## Mo<sub>3</sub>Se<sub>4</sub>Te<sub>2</sub> (No. 156)
r²SCAN+D3(BJ) results
V/N: 22.7 Å3/atom

## Ir<sub>3</sub>Al (No. 140), -1% biaxial strain in the (001) plane
SG4 results
V/N: 13.7 Å3/atom

## UTl<sub>3</sub> (No. 221)
MACE-MPA-0 (machine-learned potential) results
V/N: 27.0 Å3/atom
experimental value: volume = 25.54 Å³/atom (diffraction)

## HfZrTi6Ge4 (Amm2)
DFT (PBEsol) results
V/N: 16.6 Å3/atom

## CaBiSe<sub>2</sub>Br (No. 12), -0.75% biaxial strain in the (001) plane
MACE-MPA-0+D3(BJ) (machine-learned potential) results
V/N: 29.0 Å3/atom

## Xe (P63/mmc), at 1.5 GPa
PET-OMat-S+D3(BJ) (machine-learned potential) results
V/N: 47.4 Å3/atom

## α-PbO2-type germanium oxide, -3% biaxial strain in the (010) plane
SevenNet-0 (machine-learned potential) results
V/N: 9.2 Å3/atom
experimental value: unstrained GeO2 (P42/mnm): volume = 9.21 Å³/atom (diffraction)

## MgHg<sub>3</sub>Se<sub>3</sub>Te (No. 38)
r2SCAN meta-GGA results
V/N: 30.3 Å3/atom

## C<sub>10</sub>H<sub>5</sub>F<sub>5</sub>Fe (No. 11), at 3 GPa
rVV10 results
V/N: 9.2 Å3/atom
experimental value: C10H5F5Fe (P21/m) at ambient pressure: volume = 10.81 Å³/atom (100 K, diffraction)

## VRuCoPd (No. 47)
PET-OMat-S (machine-learned potential) results
V/N: 13.1 Å3/atom

## Ba2ZnTeO6 (R-3m)
HSE06 hybrid DFT results
V/N: 14.1 Å3/atom

## Ta<sub>2</sub>AuAl (No. 139)
HSE12 results
V/N: 16.6 Å3/atom

## Ba<sub>2</sub>Sr<sub>2</sub>Se<sub>3</sub>Te (No. 47), -1% biaxial strain in the (001) plane
SevenNet-0 (machine-learned potential) results
V/N: 35.6 Å3/atom

## La3Au3Sb2AsH3 (R3)
SCAN results
V/N: 19.8 Å3/atom

## CaNb<sub>2</sub>In<sub>4</sub> (No. 139)
HSE06 hybrid DFT results
V/N: 22.2 Å3/atom

## LaFeSnN (No. 129), spins alternating (100) planes
DFT (PBEsol) results
V/N: 18.0 Å3/atom

## Bi<sub>2</sub>Te<sub>3</sub> (bismuth(III) telluride) (No. 109)
r2SCAN meta-GGA results
remark: doubtful: it relaxed to a cell whose proportions differ from the given one's by over 8%
V/N: 41.9 Å3/atom
experimental value: Bi2Te3 (R-3m): volume = 33.87 Å³/atom (diffraction)

## Ba<sub>6</sub>Mn<sub>2</sub>N<sub>6</sub>O (No. 148)
HSE06 hybrid DFT results
V/N: 20.8 Å3/atom

## Nb<sub>3</sub>W<sub>6</sub>Ta<sub>2</sub>Mo (No. 71), at 3 GPa
PET-MAD-S 1.6 (machine-learned potential) results
V/N: 16.4 Å3/atom

## C<sub>5</sub>H<sub>7</sub>N<sub>11</sub>O<sub>6</sub> (No. 2), at 4 GPa
rVV10 results
V/N: 8.6 Å3/atom
experimental value: C5H7N11O6 (P-1) at ambient pressure: volume = 9.97 Å³/atom (150 K, diffraction)

## Ba<sub>4</sub>TiRu<sub>3</sub>O<sub>12</sub> (No. 166), at 2.5 GPa
MACE-MPA-0 (machine-learned potential) results
V/N: 13.8 Å3/atom

## Zr4N4AtI3 (P-1)
r²SCAN+D3(BJ) results
V/N: 24.6 Å3/atom

## CdSc2SnO6 (R3), +0.5% uniaxial strain along [0001]
PET-OMat-S (machine-learned potential) results
V/N: 12.8 Å3/atom

## RePd<sub>5</sub> (No. 65), +2.4% biaxial strain in the (001) plane
r²SCAN+SOC results
V/N: 15.0 Å3/atom